DFT results

Ni2AgCu (Fm-3m) | EAM (force field) (remark: without LO-TO splitting) | maximum zone-center phonon frequency (no LO-TO splitting): 221 cm-1
wurtzite zinc oxide, -1% [1-100] uniaxial strain | Tersoff (force field) (remark: without LO-TO splitting) | maximum zone-center phonon frequency (no LO-TO splitting): 681 cm-1 [experiment: unstrained ZnO (P63mc): highest zone-centre phonon 551.7 cm⁻¹ (single crystal, 10 K, inelastic neutron scattering)]
WNbVSi6 (P2) | SevenNet-l3i5 (machine-learned potential) (remark: without LO-TO splitting) | maximum zone-center phonon frequency (no LO-TO splitting): 381 cm-1
Se (P3121), +2.4% biaxial strain in the (0001) plane, other dimensions held | revPBE+D3(BJ) (remark: without LO-TO splitting) | maximum zone-center phonon frequency (no LO-TO splitting): 205 cm-1 [experiment: unstrained Se (trigonal, P3121): highest zone-centre phonon 29.5 meV (A1 mode, Raman)]
TiGeO4 (F-43m), at 3 GPa | BLYP (remark: without LO-TO splitting) | maximum zone-center phonon frequency (no LO-TO splitting): 1021 cm-1
CuPt-type In0.5Ga0.5As, (0001) biaxial strain, ε = +3% | PET-OMat-S (machine-learned potential) (remark: without LO-TO splitting) | maximum zone-center phonon frequency (no LO-TO splitting): 227 cm-1
cubic boron nitride | DFT (LDA) (remark: without LO-TO splitting) | maximum zone-center phonon frequency (no LO-TO splitting): 1068 cm-1 [experiment: highest zone-centre phonon 1056 cm⁻¹ (zinc blende (cubic), Raman scattering)]
Zn4GeSiO8 (P3m1) | SevenNet-l3i5 (machine-learned potential) (remark: without LO-TO splitting) | maximum zone-center phonon frequency (no LO-TO splitting): 867 cm-1
niobium nitride (I41md) | DFT-PBEsol (remark: without LO-TO splitting) | maximum zone-center phonon frequency (no LO-TO splitting): 587 cm-1
MgZn2O3 (P3m1), -3% biaxial strain in the (0001) plane, other dimensions held | DFT-PBEsol (remark: without LO-TO splitting) | maximum zone-center phonon frequency (no LO-TO splitting): 674 cm-1
PtMn3 (Pm-3m) | PET-OMat-S (machine-learned potential) (remark: not the ground state; without LO-TO splitting) | maximum zone-center phonon frequency (no LO-TO splitting): 229 cm-1
AuAg4In3 (P-6m2) | PET-OMat-S (machine-learned potential) (remark: without LO-TO splitting) | maximum zone-center phonon frequency (no LO-TO splitting): 153 cm-1
cobalt(II) selenide (P63/mmc), at p = 3 GPa | DFT-PBE (remark: without LO-TO splitting) | maximum zone-center phonon frequency (no LO-TO splitting): 235 cm-1
GaAlP2 (P3m1) | MS2 (remark: without LO-TO splitting) | maximum zone-center phonon frequency (no LO-TO splitting): 450 cm-1
ordered Ca2AlTa0.5Nb0.5O6 (I4/mmm) | r²SCAN+rVV10 (remark: without LO-TO splitting) | maximum zone-center phonon frequency (no LO-TO splitting): 1043 cm-1
CoCu2 (Fm-3m) | DFT-PBE (remark: without LO-TO splitting) | maximum zone-center phonon frequency (no LO-TO splitting): 240 cm-1
BaSrAsI (R3m) | DFT-PBEsol (remark: without LO-TO splitting) | maximum zone-center phonon frequency (no LO-TO splitting): 146 cm-1
silica (Imma), (100) biaxial strain, ε = +1.6% | DFT-r2SCAN (remark: without LO-TO splitting) | maximum zone-center phonon frequency (no LO-TO splitting): 1221 cm-1 [experiment: unstrained SiO2 (P42/mnm): highest zone-centre phonon 966.2 cm⁻¹ (Raman)]
ScCu2GaO4 (P-3m1), at the lattice parameters of ScCu2InO4 | DFT-PBE (remark: without LO-TO splitting) | maximum zone-center phonon frequency (no LO-TO splitting): 643 cm-1
ordered Cd0.5Hg0.5V2O4 (F-43m) | SevenNet-l3i5 (machine-learned potential) (remark: not the ground state; without LO-TO splitting) | maximum zone-center phonon frequency (no LO-TO splitting): 634 cm-1
sodium indate (R-3m), (0001) biaxial strain, ε = +1.6% | DFT-PBE (remark: without LO-TO splitting) | maximum zone-center phonon frequency (no LO-TO splitting): 446 cm-1
zincblende boron phosphide (F-43m), -3% [110] uniaxial strain | CHGNet 0.3.0 (machine-learned potential) (remark: without LO-TO splitting) | maximum zone-center phonon frequency (no LO-TO splitting): 598 cm-1 [experiment: unstrained BP (zinc blende, F-43m): highest zone-centre phonon 794 cm⁻¹ (300 K, Raman scattering)]
PtAgPb (Imma) | EAM (force field) (remark: doubtful: it relaxed to a cell whose proportions differ from the given one's by over 8%; without LO-TO splitting) | maximum zone-center phonon frequency (no LO-TO splitting): 178 cm-1
B2AsSb (P3m1) | PET-MAD-S 1.6 (machine-learned potential) (remark: without LO-TO splitting) | maximum zone-center phonon frequency (no LO-TO splitting): 692 cm-1